Simulation summary

Within MGGAC, the (100) surface of Zr2Co2Sn (space group P4/mbm) (14.2 Å film) is found to have an E_vac − EF of 3.54 eV.

the Fe-Al compound FeAl (space group Imma) was studied in MS-PBEl, where its DOS near EF (about ±0.2 eV) equals 0.738 states/eV per atom, its average vF equals 3.069 10⁵ m/s, its DOS spin polarization near EF equals -57.63 % and its largest atomic spin magnetic moment equals 2.188 μ_B. When FeAl (Pm-3m) is measured, the ordered moment is 0 μB (for Fe).

Within r2SCAN+SOC, the (110) surface of NbV4W5 (space group P4/mmm) (4.4 Å film) is found to have an E_vac − EF of 4.68 eV.

A neutral Pd vacancy defect (site 1 of 4) in Pd-Au-Sn compound Pd9AuSn2 (space group P4/mmm) (cell size N_atoms = 24) was studied in DFT (r2SCAN), where its average displacement of first-nearest-neighbor atoms away from the defect site equals -0.026 Å and its maximum displacement of a host atom from its unrelaxed position equals 0.043 Å.

A neutral Ge-on-P antisite in YFe2GeP (space group I4mm) (25-atom cell, from the pure elements) was studied in LAK (remark: doubtful: it includes the strain energy of another functional's geometry), where its formation energy E_f equals 1.79 eV.

Within DFT (PBEsol), a (100)-oriented surface of ZrTe2 (zirconium telluride) (space group C2/m) (9.5 Å thick film) is found to have an E_vac − EF of 4.57 eV.

Within r2SCAN+rVV10+SOC, the (10-10) surface of ZrNbAlC (space group P-3m1) (8.3 Å film) is found to have an E_vac − EF of 4.00 eV.

A (110)-oriented surface of BaPdGe (barium palladium germanide) (space group P2_13) (14.3 Å thick film) was studied in hybrid DFT (HSE06), where its calculated energy gap equals 0.00 eV.